| Compound | Symmetry | Case | experiment | Functional | Average volume per atom [Å³ per atom] |
|---|---|---|---|---|---|
| TiWCo4 | F-43m | +1.5% (111) biaxial strain | - | DFT-PBE | 12.3 |
| AlTaO4 | Cmmm | - | AlTaO4 (C2/m): volume 11.73 Å³/atom (diffraction) | DFT-PBEsol | 10.4 |
| GaAlN2 | Cm | - | - | MACE-MPA-0+D3(BJ) (machine-learned potential) | 10.9 |
| In2Al2S5O | C2 | - | - | DFT (r2SCAN) | 17.9 |
| YScAlN3 | P3m1 | - | - | optB88-vdW | 11.5 |
| CaV9Rh | P63/mmc | - | - | DFT-PBE | 16.3 |
| TmVSi2 | I41/amd | - | - | DFT-PBE | 17.1 |
| B2 NbRu | - | - | volume 16.14 Å³/atom (diffraction) | revPBE | 16.2 |
| AgCoO2 | R-3m | - | - | DFT (LDA) | 10.0 |
| Sr2PbTiO6 | P4mm | - | - | DFT-PBEsol | 14.0 |
| NiAs-type NiBi | - | -1% [0001] uniaxial strain | - | optB88-vdW | 19.9 |
| rutile SnO2 | P42/mnm | +0.8% (001) biaxial strain | unstrained SnO2 (P42/mnm): volume 11.92 Å³/atom (diffraction) | rigid-ion Morse (force field) | 12.1 |
| VTaNb2N4 | P3m1 | P3m1 site ordering, fraction of unlike pairs = 14% | - | DFT (r2SCAN) | 10.3 |
| α-GeTe | R3m | - | GeTe (Fm-3m): volume 27.16 Å³/atom (diffraction) | RPBE | 29.3 |
| Ca2AlTaO6 | P4/mmm | - | - | SevenNet-0 (machine-learned potential) | 11.9 |
| argutite (GeO2) | - | - | volume 9.26 Å³/atom (diffraction) | WC | 9.7 |
| GeBiSbTe4 | Cm | - | - | rev-vdW-DF2 | 31.9 |
| BaMnO3 | R3m | +4.5% (0001) biaxial strain | unstrained BaMnO3 (P63/mmc): volume 13.03 Å³/atom (diffraction) | PET-OMat-S (machine-learned potential) | 14.7 |
| IrCu2Al6 | P2/m | P = 12 GPa | - | PET-OMAD-S (machine-learned potential) | 14.9 |
| CdAgPO4 | Cmcm | -1% biaxial strain in the (001) plane | - | DFT-PBE | 12.9 |
| ReO3-type WO3 | - | -2% [110] uniaxial strain | unstrained WO3 (P21/c): volume 13.22 Å³/atom (diffraction) | DFT-PBE | 13.7 |
| Hf4ZrN5 | R-3m | P = 3 GPa | - | PET-OMat-S (machine-learned potential) | 11.6 |
| Ag3CuS2 | Ibam | - | Ag3CuS2 (I41/amd): volume 18.41 Å³/atom (diffraction) | DFT-PBEsol | 19.9 |
| CdZn2S3 | P3m1 | -1.2% biaxial strain in the (0001) plane | - | PET-MAD-S 1.6 (machine-learned potential) | 21.1 |